Simulation summary

Ba₅Br₄P₂ (No. 12) by DFT-r2SCAN -> density 3.92 g/cm³, energy above competing phases 48 meV/atom, cohesive energy 4.02 eV/atom
Ag5Fe3Ga2S10 (Pm) by DFT-r2SCAN -> energy of formation -0.49 eV per atom
BaCaSn (No. 62) by DFT-HSE06 -> calculated least direct gap 0.69 eV
Mn₃Rh₅Sb₂ (No. 166) by DFT-r2SCAN -> energy of formation -0.51 eV per atom
Ga2Cr3O8 (C2/m) by DFT-HSE06 -> largest atomic moment 2.40 μB, magnetisation 0.00 T, lead of parallel spins over the best other order -2 meV per magnetic atom
I₂Nb₄O₉ (No. 12) by r2SCAN+rVV10 -> volume 16.8 Å³ per atom
NaMnVO4 (P-1) by r2SCAN+U -> net moment 0.00 μB per atom
Sc2TiCu2Si3 (Cmcm) by DFT-PBE -> energy of formation -0.63 eV per atom
NaLi(BH4)2 (P3m1) by DFT-HSE06 -> calculated least direct gap 7.99 eV, density 0.95 g/cm³, energy above competing phases 23 meV/atom
GeMgSc (No. 189) by DFT-r2SCAN -> bulk modulus 76 GPa
Sn2ClF7 (P4mm) by r2SCAN+rVV10, harmonic -> lowest optical phonon at Γ (negative if imaginary) by r2SCAN 50 cm⁻¹, highest phonon at Γ without the LO shift by r2SCAN 715 cm⁻¹, lowest phonon among the waves that double the cell (negative if imaginary) by r2SCAN 21 cm⁻¹, most imaginary phonon (negative, or 0 if there is none) by r2SCAN 0 cm⁻¹, top of the phonon spectrum by r2SCAN 734 cm⁻¹, mean phonon frequency by r2SCAN 268 cm⁻¹
K2YGaTe4 (P-1) by DFT-r2SCAN -> energy of formation -1.19 eV per atom
Os₂PaSc (No. 225) by DFT-r2SCAN -> energy of formation -0.37 eV per atom
pyrochlore Lu2V2O7 (Fd-3m) by DFT-r2SCAN -> net moment 0.18 μB per atom [measured: net moment = 0.176 μB/atom (at 5 K, by magnetisation measurements, on a polycrystal)]
As₂CrFe₄Mn (No. 11) by DFT-r2SCAN -> volume 14.0 Å³ per atom
CrFeLu₂Si₄ (No. 38) by DFT-r2SCAN -> density 7.34 g/cm³, cohesive energy 4.97 eV/atom, states at Fermi level 0.24 per eV per atom
S₄TaTl₃ (No. 217) by HSE06 with spin-orbit coupling -> excess of the least direct gap over the band gap by HSE06 with spin-orbit coupling 0.25 eV, narrowing of HSE06's band gap by spin-orbit coupling 0.55 eV
EuHfN₂ (No. 166) by DFT-r2SCAN -> volume 13.6 Å³ per atom
O₆OsSr₂ (No. 225) by DFT-PBE -> density 6.06 g/cm³, energy above competing phases 41 meV/atom, cohesive energy 5.21 eV/atom
LaYCoN3 (Imm2) by DFT-r2SCAN -> density 6.66 g/cm³, energy above competing phases 62 meV/atom, cohesive energy 5.65 eV/atom, states at Fermi level 0.20 per eV per atom
SnMo3S3 (P63/m) by r2SCAN+rVV10 -> volume 18.4 Å³ per atom
Pa2O5 (R-3m) by DFT-r2SCAN -> density 11.27 g/cm³, cohesive energy 7.47 eV/atom [measured: Pa2O5 (cubic fluorite-related, Fm-3m): density = 11.14 g/cm³]
niobium tetrachloride (NbCl₄) (No. 12) by r2SCAN+D4 -> density 3.11 g/cm³, energy above competing phases -15 meV/atom [measured: density = 3.2 g/cm³ (monoclinic, 298 K)]
Cs₂O₆PbSe₂ (No. 166) by DFT-HSE06 -> calculated band gap 4.33 eV